Crystal	Symmetry	System	Method	Remark	Result	observed
In₃Ga₃S₃Te₂Se	-	nanosheet	PBEsol	doubtful	EA 3.7 eV	-
ordered In₀.₅Ga₀.₅P₀.₅Sb₀.₅	P3m1	(112̄0) slab, 4.2 Å film	PBEsol	-	VBM depth below vacuum 5.3 eV	-
NaLiTi2O4	C2/m	(010) surface, 4.4 Å film	PBEsol	-	electronic density of states near the Fermi level (within about 0.2 eV) 0.153 states/eV per atom	-
KRbSn₂O₃	R3̄m	-	PBE	doubtful: it includes the strain energy of another functional's geometry	alloy formation enthalpy from the R3̄m parent compounds Rb₂Sn₂O₃ and K₂Sn₂O₃ 3.029 meV per atom	-
CdCl2-type NiI2	R-3m	sheet, 4 layers	PBE+D3(BJ)	not the ground state	EA 5.0 eV	-
ordered Cd₀.₂Zn₀.₈Te	Cm	-	PBEsol	-	a-axis length 7.516 Å; b lattice parameter 4.356 Å; unit cell dimension c 17.98 Å; calculated density 5.765 g/cc; mean NN distance 2.641 Å; average distance d_avg from Zn to the 4 nearest atoms 2.643 Å	-
Li2TaNbO6	R3	neutral Li-on-Ta antisite, 40-atom cell	optB88-vdW	-	calculated max. energy gap near EF 2.559 eV; calculated electronic gap between occupied and empty levels 0.000 eV	-
wurtzite ZnTe	P6₃mc	(112̄0) slab, 6.5 Å film	PBE	-	surface energy per unit area 0.2 J m⁻²	ZnTe (F-43m): surface energy = 0.56 J/m² ((110) face, fracture energy, fracture experiments)
CdBiO₂Cl	P2₁/m	nanosheet, 2 layers	PBE+D3(BJ)	-	VBM depth below vacuum 7.1 eV	-
ordered In₀.₅Ga₀.₅S	R3m	Ga-site Zn, 1 in 7	PBE+D3	-	energy of substitution 0.5 eV	-
BaSrTiO₄	I4mm	-	SevenNet-l3i5 (machine-learned potential)	without LO-TO splitting	highest optical phonon frequency at Γ 529 cm^-1	-
MoSSe	P-6m2	Bi substituting for Mo (next to 6 Se), 1 in 8	LDA	doubtful: it includes the strain energy of another functional's geometry	energy of substitution 6.0 eV	-
ordered Mg₀.₅Zn₀.₅SnO₃	R3	-	rigid-ion Morse (force field)	-	cell volume per atom 11 Å3/atom	-
ordered Hf₀.₇₅Zr₀.₂₅N	R3̄m	-	PBE	-	cell volume per atom 12 Å3/atom	-
chalcopyrite ZnGeAs2	I-42d	-	r2SCAN	-	a-axis length 5.674 Å; unit cell dimension c 11.21 Å; calculated density 5.299 g/cc; mean NN distance 2.445 Å; average distance d_avg from As to the 4 nearest atoms 2.447 Å	a = 5.67, c = 11.14 Å (chalcopyrite), density = 5.26 g/cm³ (298 K, pycnometry)
YSbO₄	P2/c	-	MACE-MPA-0+D3(BJ) (machine-learned potential)	-	cell volume per atom 13 Å3/atom	-
SnGeSi2O8	Immm	-	MACE-MPA-0+D3(BJ) (machine-learned potential)	-	cell volume per atom 9 Å3/atom	-
GdYGe₂	Amm2	-	LDA	-	electronic density of states near the Fermi level (within about 0.2 eV) 0.531 states/eV per atom; average Fermi velocity 4.362 10⁵ m/s; spin polarization P close to the Fermi level -4.67 %; maximum atom-resolved spin moment 7.264 μ_B	-
Sc₃GaB₅Al₃N₁₂	P31m	-	MACE-MPA-0 (machine-learned potential)	-	cell volume per atom 9 Å3/atom	-
BiSbTe₃	R3m	nanosheet, 3 layers	LDA	-	calculated min. direct gap 0.308 eV	-
Ag	-	slab cut parallel to the (0001) plane, about 14 Å thick	PBE	-	electron work function 4.4 eV	-
cubic Na₃Bi	-	(110) slab, 16.1 Å film	r2SCAN	-	EA 3.2 eV	-
cristobalite-type GeO₂	P4₁2₁2	(001) slab, 5.5 Å film	PW91	-	calculated min. direct gap 1.962 eV	bulk GeO2 (rutile, P42/mnm): band gap = 4.6 eV (single crystal, spectroscopic ellipsometry)
ordered Ge₁.₅Si₁.₅N₄	P6̄	-	PBEsol	-	formation enthalpy -0.7 eV per atom	-
rutile MnF₂	P4₂/mnm	Mn-site Cr, 1 in 8	PBE	-	energy of substitution 0.6 eV	-
PdAg₂	C2/m	(100) slab, 4.6 Å film	PBE	-	calculated E_gap 0.0 eV	-
ZrMoTe₈	P422	(100) slab, 6.5 Å film	PBE	-	calculated E_gap 0.0 eV	-
LiOH	P4/nmm	nanosheet, 1 layer	PBEsol+D3(BJ)	-	EA 1.1 eV	-
AgCuAl₂	P2/m	Al-site Ge (next to 2 Ag, 6 Al and 4 Cu), under +2.4% of biaxial strain in the (001) plane (on the ordered crystal's own axes), 25% Ge	PBE+D3(BJ)	-	electronic density of states near the Fermi level (within about 0.4 eV) 0.338 states/eV per atom	-
Hf₂Pd	I4/mmm	(100) slab, 9.8 Å film	BLYP	doubtful: it includes the strain energy of another functional's geometry	surface energy per unit area 1.7 J m⁻²	-
ordered In₀.₅Ga₀.₂₅Al₀.₂₅Sb	P4̄m2	neutral antisite Sb on the Ga sublattice, 32-atom cell, from the pure elements	PBEsol	doubtful	defect formation energy 1.3 eV	-
ordered Cd₀.₇₅Hg₀.₂₅Se	Pm	-	HSE06	-	calculated E_gap 0.7 eV	-